How well do first-principles methods describe Zn3TeO6 (C2/c)?

Volume. Calculations give 11.34 Å³/atom with DFT (r2SCAN). Experiment gives 11.32 Å³/atom (293 K, diffraction).